With DFT-r2SCAN, we obtain for 4H-SiC [P63mc] (-2.4% biaxial strain in the (0001) plane) a lattice strain perpendicular to the (0001) planes of 0.435 %. With HISS, we obtain for tetragonal ScRuGa$_5$ [P4/mmm] a density of electronic states g(E) within roughly 0.2 eV on either side of the Fermi level of 0.273 states/eV per atom. With DFT-PBEsol, we obtain for rhombohedral Ir$_4$Sb$_3$AsSe$_4$ [R3] a longitudinal acoustic velocity (polycrystalline average) of 4.992 km/s, a transverse sound velocity v$_t$ of the polycrystalline aggregate of 2.858 km/s and a Debye temperature from elastic constants of 353.3 K. Calculations on orthorhombic GaB$_4$P$_4$Sb [Imm2] with PET-OMAD-S (machine-learned potential) yield a Debye temperature from elastic constants of 615.8 K. With DFT-PBEsol, we obtain for triclinic ZnIn$_3$SbTe$_4$ [P1] (on the lattice of ZnIn3AsTe4) a frequency of the lowest Γ-point optical mode (negative values denote imaginary frequencies) of 51.01 cm^-1. Calculations on γ′-TaCo$_3$ with HSE12 yield a frequency of the lowest Γ-point optical mode (negative values denote imaginary frequencies) of 181.1 cm^-1. Calculations on rhombohedral InGa$_4$PAs$_4$ [R3m] (+0.75% biaxial strain in the (0001) plane) with PET-OMAD-S+D3(BJ) (machine-learned potential) yield a V/N of 23 Å³ per atom. With DFT-r2SCAN, we obtain for trigonal TlSbTeO$_6$ [P312] (-2% biaxial strain in the (0001) plane) a lattice strain perpendicular to the (0001) planes of 1.935 %. With PET-MAD-S 1.6 (machine-learned potential), we obtain for orthorhombic ZnBe$_4$S$_2$Se$_3$ [Imm2] a frequency of the lowest Γ-point optical mode (negative values denote imaginary frequencies) of 76.53 cm^-1. Calculations on Sc2AuIn [P4/mmm] (at 1 GPa) with DFT-PBEsol yield a V/N of 20 Å³ per atom. Calculations on hexagonal SrPt$_3$Cu$_2$ [P6/mmm] with TM (remark: doubtful) yield a density of electronic states g(E) within roughly 0.2 eV on either side of the Fermi level of 0.528 states/eV per atom. With rVV10, we obtain for orthorhombic CuC$_2$N$_3$ [Cmcm] a calculated band gap E$_g$ of 2.0 eV. Calculations on monoclinic Hf$_2$TaNbSiGe [C2/c] with DFT-r2SCAN yield a formation energy per atom of -0.7 eV/atom. With DFT-r2SCAN, we obtain for orthorhombic Cd$_2$SnZn$_2$Te$_5$ [Imm2] a frequency of the lowest Γ-point optical mode (negative values denote imaginary frequencies) of 21.99 cm^-1, a ⟨ε$_∞$⟩ of 8.637 and a directionally averaged long-wavelength refractive index of 2.939. With DFT-PBEsol, we obtain for Ba4As2HBr [R-3m] (+1.5% biaxial strain in the (0001) plane) a calculated smallest valence-to-conduction band gap at the same k-point of 1.272 eV. With SevenNet-0 (machine-learned potential), we obtain for Sc2Te3 [P21/m] an arithmetic mean of the Voigt and Reuss shear moduli of 12.09 GPa, an E$_{VRH}$ of 29.49 GPa, a ν$_{VRH}$ of 0.220, a longitudinal acoustic velocity (polycrystalline average) of 2.565 km/s, a transverse sound velocity v$_t$ of the polycrystalline aggregate of 1.537 km/s and a Debye temperature from elastic constants of 161.7 K. Calculations on monoclinic Au$_2$AgNiIn$_2$ [C2] (+2% biaxial strain in the (010) plane) with DFT-PBEsol yield a density of electronic states g(E) within roughly 0.2 eV on either side of the Fermi level of 0.443 states/eV per atom, a strain energy per atom of 5.503 meV atom⁻¹ and an average in-plane stress (σ$_{xx}$ + σ$_{yy}$)/2 (tensile > 0) of 2.348 GPa. Calculations on tetragonal LaRu$_2$Si$_2$N [I4/mmm] with SevenNet-l3i5 (machine-learned potential) yield a frequency of the lowest Γ-point optical mode (negative values denote imaginary frequencies) of -98.58 cm^-1. With PET-OMat-S (machine-learned potential), we obtain for tetragonal Ca$_6$AgAuIn$_4$ [I4/mmm] (remark: doubtful: it relaxed to a cell whose proportions differ from the given one's by over 8%) an arithmetic mean of the Voigt and Reuss shear moduli of 18.98 GPa, an E$_{VRH}$ of 48.97 GPa, a highest zone-center phonon frequency of the computed cell of 190.6 cm^-1, a mixing energy relative to Ca$_3$AgIn$_2$ and Ca$_3$AuIn$_2$ in the P4/mmm structure of 0.185 meV atom⁻¹, a ν$_{VRH}$ of 0.290 and a longitudinal acoustic velocity (polycrystalline average) of 3.553 km/s. Calculations on orthorhombic Cu$_2$Al [Cmc2$_1$] with PET-MAD-S 1.6 (machine-learned potential) (remark: without LO-TO splitting) yield a highest-frequency Γ mode without LO–TO splitting of 345 cm^-1. With DFT-PBEsol, we obtain for Zn6PbS6Se [R3m] a V/N of 21 Å³ per atom. Calculations on trigonal NbW$_3$RuC$_5$ [P3m1] with DFT-r2SCAN yield a bulk resistivity at room temperature of 42 uOhm cm. Calculations on orthorhombic Ni$_3$Zn$_2$Al [Cmmm] with DFT-r2SCAN yield a V/N of 12 Å³ per atom. Calculations on orthorhombic GeO$_2$ [Pna2$_1$] (+0.5% uniaxial strain along [100]) with DFT-r2SCAN yield a static dielectric constant of 5. Experiment gives unstrained GeO2 (phase not stated) a static permittivity of 7.44 (in the basal plane, 298 K, infrared). Calculations on monoclinic Y$_2$CoGa$_3$ [Cm] with DFT-r2SCAN yield a bulk resistivity at room temperature of 70 uOhm cm. Calculations on rhombohedral FeB$_2$ [R$\bar{3}$m] with BEEF-vdW yield a formation energy per atom of -0.1 eV/atom. With DFT-PBEsol, we obtain for orthorhombic CdMgSSe [Pmm2] a V/N of 25 Å³ per atom. Calculations on antiperovskite Sr$_3$NSb [Pm$\bar{3}$m] (-1% biaxial strain in the (001) plane) with DFT-HSE06 yield a calculated band gap E$_g$ of 0.9 eV. In the lab, unstrained Sr3NSb (Pm-3m) shows a band gap of 1.15 eV (powder, diffuse reflectance). Calculations on trigonal BaSi$_2$ [P$\bar{3}$m1] (-1.5% biaxial strain in the (10-10) plane) with DFT-HSE06 yield a V/N of 25 Å³ per atom. Experimentally, unstrained BaSi2 (P-3m1) has a volume of 25.20 Å³/atom (diffraction). Calculations on rhombohedral ordered SnS$_{0.25}$Se$_{0.75}$ [R$\bar{3}$m] (-2.4% uniaxial strain along [1-100]) with PET-OMAD-S (machine-learned potential) yield a frequency of the lowest Γ-point optical mode (negative values denote imaginary frequencies) of 26.38 cm^-1. Calculations on InGa4P3As2 [R3m] with GFN1-xTB (tight binding) yield a bulk modulus B of 66 GPa. Calculations on tetragonal Na$_2$HgSe$_2$ [I4/mmm] with DFT-HSE06 yield a V/N of 30 Å³ per atom.